Calculated properties

Al4SbAs2P in P-42m / PBE+D3 / atomic volume 24.1 Å³/atom
PbCdSSe in R3m / DFT-PBEsol / atomic volume 30.7 Å³/atom
In3P2As in P3m1, No. 156, biaxial ε_∥ = -0.5%, (0001) plane / DFT-PBEsol / atomic volume 26.1 Å³/atom
K2TlIn in F-43m / DFT-PBE / atomic volume 34.4 Å³/atom
Ga3InAs3Sb in Pmm2, No. 25 / PET-OMat-S (machine-learned potential) / atomic volume 26.7 Å³/atom
Sr2TiMoO6 in I4/m, +1% biaxial strain in the (110) plane / MACE-MPA-0 (machine-learned potential) / atomic volume 13.0 Å³/atom
cobalt aluminide in R-3m, No. 166 / DFT-PBE / atomic volume 12.4 Å³/atom
MnCuO2 in P-1, No. 2, uniaxial strain ε = -1.5% along [001] / DFT-PBE / atomic volume 11.8 Å³/atom [experimental value: unstrained MnCuO2 (C2/m): volume = 11.38 Å³/atom (diffraction)]